Calculated properties

As4BGa2In (space group R3m), biaxial ε_∥ = -0.8%, (0001) plane by r²SCAN -> lowest optical phonon at the zone centre (negative if imaginary) 42.57 cm⁻¹
CdZn3Se4 (space group P3m1) by HISS+SOC -> computed smallest direct gap 2.159 eV; vs experiment: CdZn3Se4 (alloy, F-43m): band gap = 2.46 eV (film, 15 K, photoluminescence)
CaIO6Tl (space group P312) by GAM -> formation energy -0.92 eV per atom
Cu2HgSSeSiTe2 (space group Cm), under +2.4% shear between [001] and [010] by PET-OMat-S (machine-learned potential) -> energy relative to the unstrained cell 1.033 meV/atom, shear stress 0.559 GPa
CaZn2Ga4 (space group I4/mmm) by r²SCAN -> volume 18.4 Å³ per atom
zinc(II) sulfide (space group Pmmn) by r²SCAN -> density 3.806 g/cm³, mean distance to the nearest neighbour 2.318 Å, lattice constant a 3.824 Å, lattice constant b 11.78 Å, lattice constant c 5.661 Å, mean distance from the Zn site to its 4 nearest neighbours 2.343 Å; vs experiment: ZnS (hexagonal, P63mc): density = 4.09 g/cm³
Cu3S4Sb (space group P-43m) by r²SCAN -> density of states within about 0.2 eV of the Fermi level 0.229 states/eV per atom
La2PtZnN (space group P4/mmm) by HSE06 -> computed band gap 0.00 eV